First-principles data

Calculations on ordered W0.5Mo0.5N (space group P3m1) with GGA-PBE yield a lattice constant a of 2.938 Å and a c lattice constant of 6.358 Å.
Calculations on a film, in (111) orientation, of Al3Ce (~10 Å thick) with GGA-PBEsol yield a lattice constant a of 6.078 Å, a mean nearest-neighbour (NN) spacing of 2.886 Å and a z_max − z_min of the atomic positions of 7.582 Å.
Calculations on CGe2Si3 (space group P3m1) with DFT-LDA yield a lattice constant a of 3.611 Å and a c lattice constant of 9.030 Å.
Calculations on C substituting for N (site 4 of 4) in SbBN2 (space group P3m1) (1 in 16) with rev-vdW-DF2 yield a lattice constant a of 2.871 Å, a c lattice constant of 14.83 Å, an average distance from the dopant site to its 3 nearest neighbors of 1.697 Å and a relative change in volume per atom of -0.606 %.
With GGA-PBE, we obtain for W-site Hf (site 2 of 2) in N5Ta2W3 (space group P-6m2) (site fraction 1/12) a lattice constant a of 2.918 Å, a c lattice constant of 14.46 Å, an average distance from the dopant site to its 6 nearest neighbors of 2.262 Å and a relative change in volume per atom of 0.563 %.
With GGA-PBE, we obtain for Sc-site Cd in Cu2GaO4Sc (space group P-3m1) (site fraction 1/4) a lattice constant a of 3.155 Å, a c lattice constant of 11.60 Å, an average distance from the dopant site to its 6 nearest neighbors of 2.260 Å and a relative change in volume per atom of 1.603 %.
With GGA-PBE, we obtain for Si-site Sb (site 2 of 2) in α-N4Si3 (space group P31c) (site fraction 1/12) a lattice constant a of 7.999 Å, a c lattice constant of 5.687 Å, an average distance from the dopant site to its 4 nearest neighbors of 2.045 Å and a relative change in volume per atom of 5.000 %.
With GGA-PBE, we obtain for N2OTi2 (space group Cmc2_1) a lattice constant a of 10.09 Å, a lattice constant b of 6.053 Å, a c lattice constant of 5.465 Å, a density of 2.780 g/cm3, a mean nearest-neighbour (NN) spacing of 1.859 Å and a mean bond length at the O site for 2-fold coordination of 1.825 Å.
Calculations on BiS2 (space group C2/m) with GGA-PBE yield a lattice constant a of 15.94 Å, a lattice constant b of 4.079 Å, a c lattice constant of 11.82 Å, a density of 5.934 g/cm3, a mean nearest-neighbour (NN) spacing of 2.444 Å and an angle β between the conventional lattice vectors a and c of 127.3 deg.
With r²SCAN, we obtain for P-site Se (next to 6 Os and 3 Zr) in OsPZr (space group P31m) (site fraction 1/9) a lattice constant a of 6.417 Å, a c lattice constant of 3.924 Å, an average distance from the dopant site to its 9 nearest neighbors of 2.636 Å and a relative change in volume per atom of 1.214 %.
Calculations on Mg substituting for Al (site 1 of 2) in GaAl5N6 (space group P31m) (1 in 15) with GGA-PBE yield a lattice constant a of 5.460 Å, a c lattice constant of 5.095 Å, an average distance from the dopant site to its 4 nearest neighbors of 2.048 Å and a relative change in volume per atom of 1.333 %.
Calculations on Cd-site Cu (next to 4 Se) in Cd3HgS2Se2 (space group P3m1) (site fraction 1/12) with GGA-PBEsol yield a lattice constant a of 4.185 Å, a c lattice constant of 13.77 Å, an average distance from the dopant site to its 4 nearest neighbors of 2.399 Å and a relative change in volume per atom of -2.226 %.
With GGA-PBEsol, we obtain for Cl4PdRb2 (space group P4/mmm) a lattice constant a of 7.156 Å, a c lattice constant of 4.327 Å, a density of 3.141 g/cm3, a mean nearest-neighbour (NN) spacing of 2.592 Å and a mean bond length at the Pd site for 4-fold coordination of 2.294 Å. When Cl4PdRb2 (P4/mmm) is measured, a = 7.242, c = 4.356 Å (single crystal, single-crystal X-ray diffraction).
Calculations on ordered Si0.5Ge0.2Sn0.3 (space group R3m) with GGA-PBEsol yield a lattice constant a of 4.110 Å and a c lattice constant of 50.49 Å.
Calculations on Pd substituting for Ni (next to 4 Al and 10 Ni) in Ni3Al2 (space group P4/mmm) (1 in 24) with GGA-PBEsol yield a lattice constant a of 2.876 Å, a c lattice constant of 13.97 Å, an average distance from the dopant site to its 14 nearest neighbors of 2.651 Å and a relative change in volume per atom of 1.036 %.
With GGA-PBE, we obtain for Zn-site Au in N2NaYZn (space group I4mm) (site fraction 1/5) a lattice constant a of 3.506 Å, a c lattice constant of 12.61 Å, an average distance from the dopant site to its 2 nearest neighbors of 2.036 Å and a relative change in volume per atom of 0.110 %.
Calculations on Pt6GeSn (space group P4/mmm) with GGA-PBE yield a lattice constant a of 4.019 Å, a c lattice constant of 8.007 Å, a density of 17.48 g/cm3, a mean nearest-neighbour (NN) spacing of 2.806 Å and a mean bond length at the Ge site for 12-fold coordination of 2.810 Å.
With GGA-PBE, we obtain for Sn-site Ga (site 1 of 2) in AgCu5Sn2 (space group Pmm2) (x_Ga = 25%) a lattice constant a of 4.365 Å, a lattice constant b of 5.701 Å, a c lattice constant of 4.842 Å, an average distance from the dopant site to its 12 nearest neighbors of 2.771 Å and a relative change in volume per atom of -2.874 %.
With GGA-PBEsol, we obtain for C-site Si (site 2 of 3) in C3N5Zr8 (space group Cm) (site fraction 1/9) a lattice constant a of 10.85 Å, a lattice constant b of 3.274 Å, a c lattice constant of 11.34 Å, an average distance from the dopant site to its 6 nearest neighbors of 2.463 Å and a relative change in volume per atom of 1.981 %.
Calculations on Ti3CN2 (space group C2/m) with GGA-PBEsol yield a lattice constant a of 5.179 Å, a lattice constant b of 8.992 Å and a c lattice constant of 2.994 Å.
Calculations on Si-site As (next to 4 Co) in CoNiSi4 (space group P4/nmm) (site fraction 1/32) with DFT-LDA yield a lattice constant a of 3.765 Å, a c lattice constant of 10.63 Å, an average distance from the dopant site to its 4 nearest neighbors of 2.322 Å and a relative change in volume per atom of 0.724 %.
Calculations on GeHV (space group P-6m2) with GGA-PBEsol yield a lattice constant a of 3.194 Å, a c lattice constant of 3.482 Å, a density of 6.727 g/cm3, a mean nearest-neighbour (NN) spacing of 2.075 Å and a mean bond length at the Ge site for 12-fold coordination of 2.536 Å.
With PBE+D3(BJ), we obtain for HfZrCl6 (space group P-31m) a lattice constant a of 6.328 Å, a c lattice constant of 5.981 Å, a density of 3.863 g/cm3, a mean nearest-neighbour (NN) spacing of 2.515 Å and a mean bond length at the Zr site for 6-fold coordination of 2.552 Å.
Calculations on S-site As (site 1 of 2) in S2SeSn2Te (space group P3m1) (x_As = 25%) with PBE+D3(BJ) yield a lattice constant a of 3.803 Å, an average distance from the dopant site to its 3 nearest neighbors of 2.752 Å and a relative change in volume per atom of -0.938 %.